First-principles data

| Compound | Space group | Case | Functional | Remark | Cell volume per atom [Å³/atom] | expt. |
|---|---|---|---|---|---|---|
| Sr2TeSe2 | I4/mmm | pressure: 1 GPa | vdW-DF-cx | - | 29.3 | - |
| PtSeO4 | Cmcm | - | optPBE-vdW | - | 12.4 | - |
| Ba2RuFeO6 | Fm-3m | - | r²SCAN | doubtful | 13.0 | - |
| In6P4AsSb | P3m1 | pressure: 6 GPa | PET-OMat-S (machine-learned potential) | - | 25.9 | - |
| Ca2Al2S2Se3 | P-3m1 | - | r²SCAN+D3(BJ) | - | 24.5 | - |
| anatase TiO2 | I41/amd | - | PBEsol+U | - | 11.6 | volume 11.35 Å³/atom (298 K, diffraction) |
| CaLa5S8 | I-4 | - | PBEsol | - | 22.6 | - |
| beta-As2Te3 | R-3m | +2.4% uniaxial strain along [0001] | MACE-MPA-0+D3(BJ) (machine-learned potential) | - | 27.0 | unstrained As2Te3 (C2/m): volume 28.45 Å³/atom (diffraction) |
| Ba2SrO3 | C2/m | ordered C2/m structure | SevenNet-0 (machine-learned potential) | - | 20.5 | - |
| La2Pd4Pt2Si | C2/m | - | PBEsol | - | 18.2 | - |
| WHfS2Te2 | P-3m1 | - | rev-vdW-DF2 | - | 22.3 | - |
| TiNiAl6 | C2/m | C2/m order with 83% unlike pairs | r²SCAN | - | 14.8 | - |
| TiTaGe | P4/nmm | - | r²SCAN | - | 17.1 | - |
| KSnAs | P63mc | (10-10) plane strained biaxially by +1% | PBEsol | - | 31.4 | unstrained KSnAs (P63mc): volume 31.21 Å³/atom (diffraction) |
| Cs3RbOI2 | Immm | (001) plane strained biaxially by +1% | r²SCAN | - | 46.4 | - |
| ZrTiIr | Imma | (001) plane strained biaxially by +1% | r²SCAN | - | 17.7 | - |
| NaCaPbNbO6 | F-43m | - | TPSS | - | 14.1 | - |
| Pd5TlSb | P4/mmm | - | r²SCAN | - | 17.7 | - |
| Pd2PtC2 | C2 | - | HSE06 | - | 12.3 | - |
| SnSe2 | Pbca | - | PBEsol | - | 28.3 | SnSe2 (P-3m1): volume 25.73 Å³/atom (diffraction) |
| Sr4GeSeI2 | P2/m | - | PET-OMAD-S (machine-learned potential) | - | 35.1 | - |
| RaAgSF | P4/nmm | +3% uniaxial strain along [001] | PET-MAD-S 1.6 (machine-learned potential) | - | 23.3 | - |
| Mg3PN3 | P63/mmc | pressure: 3 GPa | r²SCAN | - | 12.6 | - |
| PdAgBr6 | C2/m | - | rev-vdW-DF2 | - | 28.2 | - |
| Y2Ag6Al | C2/m | - | SG4 | - | 19.6 | - |
| MgCdZn2S4 | R3m | -0.75% biaxial strain in the (0001) plane | PET-OMAD-S (machine-learned potential) | - | 21.2 | - |
| Al4ZrGeS10 | Amm2 | (100) plane strained biaxially by -1% | PBEsol | - | 20.2 | - |
| Ni6CuAgIn4 | I4/mmm | - | PET-OMat-S (machine-learned potential) | - | 14.6 | - |
| bcc Ag | - | - | WC | - | 16.9 | Ag (Fm-3m): volume 17.05 Å³/atom (293 K, diffraction) |
| rock-salt GaAs | Fm-3m | - | GFN1-xTB (tight binding) | - | 19.6 | GaAs (F-43m): volume 22.59 Å³/atom (diffraction) |
| C6H10N4O | P-1 | - | PET-OMAD-S+D3(BJ) (machine-learned potential) | - | 9.5 | volume 10.34 Å³/atom (123 K, diffraction) |
| TiIrGe | Pnma | - | LDA | - | 14.8 | - |